Compound & Symmetry & Theory & V/N [Å3/atom] & lab value \\
\hline
silica & Pna2$_1$, #33 & Vashishta (force field) & 14.1 & SiO2 (P3221): volume = 12.56 Å³/atom (298 K, diffraction) \\
PbGa$_2$GeTe$_2$ & C2/m, #12 & rev-vdW-DF2 & 31.4 & - \\
CsCl-type YZn & - & PW91 & 22.5 & volume = 22.56 Å³/atom (diffraction) \\
Bi$_3$SbS$_6$ & Cm, #8 & rev-vdW-DF2 & 25.3 & - \\
ZrHf$_2$TiO$_8$ & P-1, #2 & optB88-vdW & 12.3 & - \\
CaZnBiF & P4/nmm, #129 & PET-MAD-S 1.6 (machine-learned potential) & 21.0 & - \\
CoNi2PdSi8 & Pmm2 & SevenNet-0 (machine-learned potential) & 13.9 & - \\
CdPTe$_3$ & R-3, #148 & rev-vdW-DF2 & 30.1 & - \\